{"formula": "NaAlSe₂", "sg": "No. 15", "case": "(001)-plane biaxial strain: +0.8%", "xc": "HSE06", "calculated minimum direct energy gap [eV]": 3.589}
{"formula": "RbLi2Sb", "sg": "Fm-3m", "xc": "HSE12", "calculated minimum direct energy gap [eV]": 2.326, "harmonic mean of the directional hole effective masses [mₑ]": 0.245, "second-order elastic constant C11 [GPa]": 61.36, "second-order elastic constant C12 [GPa]": 7.10, "second-order elastic constant C44 [GPa]": -1.59}
{"formula": "ZrSeS4", "sg": "P2/m", "xc": "r²SCAN", "calculated minimum direct energy gap [eV]": 1.247}
{"formula": "ScAgSeTe", "sg": "No. 166", "xc": "PBEsol", "calculated minimum direct energy gap [eV]": 1.183}
{"formula": "AgAlTe₂", "sg": "No. 122", "case": "+1.6% uniaxial strain parallel to [110]", "xc": "HSE06", "calculated minimum direct energy gap [eV]": 2.029, "experiment": "unstrained AgAlTe2 (I-42d): band gap = 2.35 eV"}
{"formula": "SnCdS₂", "sg": "No. 6", "case": "in the SnGeS₂ lattice", "xc": "rev-vdW-DF2", "calculated minimum direct energy gap [eV]": 0.851}
{"formula": "PbSnSeTe", "sg": "No. 38", "case": "(010)-plane biaxial strain: -1%", "xc": "HSE06", "calculated minimum direct energy gap [eV]": 0.756}
{"formula": "AlP", "sg": "P42/mnm", "xc": "GW (G0W0 from LDA)", "calculated minimum direct energy gap [eV]": 2.635, "experiment": "AlP (F-43m): smallest direct gap = 3.6 eV (298 K)"}
{"formula": "GaSCl", "sg": "No. 160", "case": "in the AlSCl lattice", "xc": "r2SCAN+D3(BJ)", "calculated minimum direct energy gap [eV]": 3.231}
{"formula": "KTl2InBr4", "sg": "P2/m", "case": "-1.6% biaxial strain in the (100) plane", "xc": "PBE0", "calculated minimum direct energy gap [eV]": 3.125}
{"formula": "Li₂ZrCl₆", "sg": "No. 148", "xc": "HSE06+D3", "calculated minimum direct energy gap [eV]": 5.101}
{"formula": "ordered CaTe₀.₂Se₀.₈", "sg": "No. 71", "xc": "LMBJ", "calculated minimum direct energy gap [eV]": 2.623}